Calculated properties

CuCrF6 in R-3
functional: r²SCAN+U
frequency of the lowest-lying optic mode at the zone centre: 170 cm^-1
highest Γ-point phonon frequency without LO–TO splitting: 534 cm^-1

hexagonal InFeO₃
functional: r²SCAN+U
highest magnetic moment on any atom: 3.84 μB
spontaneous magnetization: 0.00 T
energy advantage of parallel spin alignment over the best alternative arrangement: -189 meV per magnetic atom

PtLi₂P in No. 194
functional: DFT-r2SCAN
formation energy: -0.8 eV per atom

NaAsSe₂ in No. 6
functional: G0W0 with spin-orbit coupling
calculated band gap: 0.7 eV
experiment: NaAsSe2 (Pc): band gap = 1.75 eV (powder, optical absorption edge)

TaLaTeO₆ in No. 150
functional: DFT-r2SCAN
magnetic moment per atom: 0.0 Bohr magnetons per atom

BeIBr in Pmm2
functional: DFT-HSE06
calculated band gap: 3.5 eV

La₂SiI in No. 194
functional: DFT-r2SCAN
intrinsic (phonon-limited) resistivity along the easy transport direction at room temperature: 29.62 μΩ·cm
ratio of the largest to the smallest principal resistivity: 12.73
phonon-limited resistivity at 77 K from the Ziman formula (r2SCAN): 7.93 μΩ·cm
temperature coefficient of resistivity (TCR) due to electron-phonon scattering at room temperature, calculated with r2SCAN: 0.35 % per K
Drude mean free time of electrons at room temperature from the r2SCAN functional: 13.6 fs
plasma energy ħω_p (r2SCAN): 2.90 eV

disodium tellurate in No. 74
functional: DFT-r2SCAN
static relative permittivity: 9

ThCaSbAs in No. 160
functional: DFT-HSE06
calculated band gap: 0.3 eV

YSeBr in Pmmn
functional: DFT-HSE06
calculated band gap: 3.2 eV

MgGe2Se2 in P-3m1, start: r²SCAN
functional: G0W0 from r²SCAN
smallest direct quasiparticle gap from G0W0 on top of r2SCAN: 0.70 eV
r2SCAN-based G0W0 direct–fundamental gap difference: 0.00 eV

cobalt oxide hydroxide in No. 166
functional: DFT-PBEsol
average volume per atom: 8 Å^3/atom
experiment: CoO2H (P63/mmc): volume = 7.77 Å³/atom (diffraction)